Calculated properties

Formula & Symmetry & Theory & Result & expt. \\
\hline
Sr3Ce2ThP6 & C2/m & r2SCAN+rVV10 shifted to the HSE06 gap & refractive index in the long-wavelength limit 3.38; high-frequency relative permittivity 11.4; RI at 589 nm 3.40; Δn (long-wavelength limit) 0.364; Δn at 589 nm 0.726; direct optical absorption onset E_onset at 1 μm⁻¹ 1.48 eV & - \\
lacunar spinel AlMo4S8 & F-43m & r2SCAN shifted to the HSE06 gap & refractive index in the long-wavelength limit 3.30; high-frequency relative permittivity 10.9; RI at 589 nm 3.54; direct optical absorption onset E_onset at 1 μm⁻¹ 1.11 eV; computed optical absorption onset relative to E_g 0.11 eV; direct optical absorption onset E_onset at 10 μm⁻¹ 1.35 eV & - \\
T′-samarium cuprate & I4/mmm & r2SCAN shifted to the HSE06 gap & refractive index in the long-wavelength limit 2.24; high-frequency relative permittivity 5.01; RI at 589 nm 2.40; Δn (long-wavelength limit) 0.436; Δn at 589 nm 0.625; direct optical absorption onset E_onset at 1 μm⁻¹ 3.23 eV & electronic permittivity = 6.5 (single crystal, in the basal plane, 300 K, infrared reflectance) \\
stannite-type Cu2FeGeS4 & - & r2SCAN shifted to the HSE06 gap & refractive index in the long-wavelength limit 2.78; high-frequency relative permittivity 7.70; RI at 589 nm 3.18; Δn (long-wavelength limit) 0.067; Δn at 589 nm 0.110; direct optical absorption onset E_onset at 1 μm⁻¹ 2.33 eV & - \\
Ba2ZrTiO6 & Fm-3m & r2SCAN shifted to the HSE06 gap & refractive index in the long-wavelength limit 2.15; high-frequency relative permittivity 4.64; RI at 589 nm 2.22; ν_d 25; direct optical absorption onset E_onset at 1 μm⁻¹ 4.08 eV; computed optical absorption onset relative to E_g 0.21 eV & - \\
NaLiMoCl6 & P-31c & r2SCAN+U shifted to the HSE06 gap & refractive index in the long-wavelength limit 1.96; high-frequency relative permittivity 3.84; RI at 589 nm 2.06; Δn (long-wavelength limit) 0.011; Δn at 589 nm 0.209; direct optical absorption onset E_onset at 1 μm⁻¹ 1.55 eV & - \\
Ra3Te2Se & P-3m1 & r2SCAN shifted to the HSE06 gap + SOC & refractive index in the long-wavelength limit 2.25; high-frequency relative permittivity 5.07; RI at 589 nm 2.43; Δn (long-wavelength limit) 0.007; Δn at 589 nm 0.007; direct optical absorption onset E_onset at 1 μm⁻¹ 2.53 eV & - \\
bismuth chromite & C2/c & r2SCAN+U shifted to the HSE06 gap & refractive index in the long-wavelength limit 2.46; high-frequency relative permittivity 6.05; RI at 589 nm 2.56; Δn (long-wavelength limit) 0.046; Δn at 589 nm 0.055; ν_d 19 & - \\